At the r2SCAN level, ScCu5 (space group F-43m) shows a lowest optical phonon at the zone centre (negative if imaginary) of 95.00 cm⁻¹.
At the r2SCAN level, Ca2Pt2GaSn3 (space group Cm) shows an energy of formation of -0.79 eV/atom.
According to r2SCAN50, C18H10Cl2O2S2 (space group P-1, triclinic) has a calculated smallest direct gap of 4.375 eV. When it is measured, the optical gap is 2.08 eV (295 K, optical spectroscopy).
At the HSE06 level, CrGaF6 (space group R-3, rhombohedral) shows a calculated band gap of 5.11 eV.
According to PET-OMat-S (machine-learned potential), KTiSe2 (space group C2/c, monoclinic) has an energy of formation of -1.19 eV/atom.
According to PBEsol, baddeleyite TiO2 has a volume of 9.5 Å³/atom. In experiments on it, the volume is 8.68 Å³/atom (diffraction).
According to MACE-MPA-0 (machine-learned potential), TaV3Co4Ge4 (space group Pm, monoclinic) has a volume of 13.3 Å³/atom.
According to PET-OMat-S (machine-learned potential), In2NP (space group P3m1, trigonal) (P3m1 order with 12% unlike pairs) has an energy relative to the P3m1 order with 25% unlike pairs of -7.082 meV/atom.
According to HSEsol, Ni2AuCuIn8 (space group P422, tetragonal) (+1.5% shear strain between [001] and [110]) has a density of states within about 0.4 eV of the Fermi level of 0.348 states/eV per atom.
At the WC level, Ag12In3Sn (space group P4/mmm, tetragonal) shows a density of states within about 0.4 eV of the Fermi level of 0.303 states/eV per atom.
At the evGW0@r2SCAN level, ZnSnP2 (space group Aem2, orthorhombic) shows a calculated band gap of 1.36 eV. Experiment gives ZnSnP2 (chalcopyrite, I-42d) a band gap of 1.45 eV.
According to r2SCAN, WFeB2 (space group Pnma) has an energy of formation of -0.16 eV/atom.
According to BEEF-vdW, HfBi2Sb (space group Cmc21) (remark: doubtful: it includes the strain energy of another functional's geometry) has an energy of formation of -0.06 eV/atom.
At the SevenNet-0 (machine-learned potential) level, Ni12AlBi3 (space group P4/mmm, tetragonal) shows a shear modulus (Hill average) of 48.50 GPa, a Young's modulus (Hill average) of 130.8 GPa, an elastic constant C11 of 203.6 GPa, an elastic constant C12 of 112.3 GPa, an elastic constant C13 of 116.0 GPa and an elastic constant C33 of 194.0 GPa.
At the MS0 level, ordered HfS1.5Te0.5 (space group C2/m, monoclinic) (remark: doubtful: the gap is so narrow that the bands may be crossed or inverted) shows a calculated band gap of 0.06 eV.
According to LDA, Sn2Te3 (space group R-3m, rhombohedral) has a density of states within about 0.2 eV of the Fermi level of 0.396 states/eV per atom.
According to r2SCAN, Cu3Bi (space group R-3m) has a density of 10.54 g/cm³, a mean distance to the nearest neighbour of 2.619 Å, a lattice constant a of 5.123 Å, a lattice constant c of 24.93 Å and a shortest distance from Bi to another atom of 2.927 Å.
At the AM05 level, Sc4PdAg3 (space group P4/mmm) (remark: doubtful: it includes the strain energy of another functional's geometry) shows an energy of formation of -0.44 eV/atom.
According to HSE06, Pd2Se (space group P63/mmc, hexagonal) has a density of states within about 0.2 eV of the Fermi level of 0.482 states/eV per atom.
According to PET-MAD-S 1.6+D3(BJ) (machine-learned potential), C4HN5 (space group P21/c, monoclinic) (+0.8% biaxial strain in the (010) plane) has a volume of 12.7 Å³/atom. Measurements on unstrained C4HN5 (P21/c) find a volume of 12.72 Å³/atom (200 K, diffraction).
At the TPSS level, InSb (space group P-6m2) (on the lattice of InBi) shows a density of states within about 0.2 eV of the Fermi level of 0.565 states/eV per atom and a mean Fermi velocity of 9.316 10⁵ m/s.
According to r2SCAN, MgCdHg4S2Se4 (space group P1, triclinic) has an energy of formation of -0.54 eV/atom.
At the PET-MAD-S 1.6 (machine-learned potential) level, HfNb6C2N5 (space group Imm2, orthorhombic) shows a lowest optical phonon at the zone centre (negative if imaginary) of -237.1 cm⁻¹.
At the BEEF-vdW level, Zr2TaNbGe2 (space group Immm) (+2.4% biaxial strain in the (001) plane, other dimensions held) (remark: doubtful: the average over energy may be far from the value at the Fermi level itself, and can even change the other way) shows a density of states within about 0.2 eV of the Fermi level of 0.526 states/eV per atom.
According to GW (G0W0 from HSE06), TiNBr (space group R-3m, rhombohedral) has a calculated smallest direct gap of 2.473 eV.
According to HSE06+D3, In2Al2Ga2Te5Se (space group Cm, monoclinic) (+1.5% uniaxial strain along [010]) has a volume of 32.2 Å³/atom.
According to PBEsol, In2VF6 (space group C2/m) (spins alternating (110) planes) has a largest spin moment on one atom of 1.022 μB and an energy relative to the ferromagnetic start of -15.51 meV per V atom.
According to HSE06, NiGe2SeTe2 (space group I4/mmm, tetragonal) (remark: not the ground state; doubtful) has a calculated band gap of 0.00 eV.
According to CHGNet 0.3.0 (machine-learned potential), Ti4Ir2Co4NiPtAl4 (space group I-42m, tetragonal) (-2% uniaxial strain along [001]) has a volume of 13.4 Å³/atom.
At the r2SCAN level, Fe3Co4Mn3 (space group P3m1, trigonal) shows a density of 7.622 g/cm³, a mean distance to the nearest neighbour of 2.524 Å, a lattice constant a of 2.621 Å, a lattice constant c of 20.81 Å and a mean distance from the Mn site to its 12 nearest neighbours of 2.612 Å.
According to N12, epsilon-FeSi (-4.5% biaxial strain in the (110) plane, other dimensions held) has an energy relative to the unstrained cell of 90.13 meV/atom and a mean in-plane stress, positive in tension of -32.18 GPa.
According to r2SCAN, Sb2TeO6 (space group Aea2, orthorhombic) has a median energy of the optical transitions of 6.719 eV.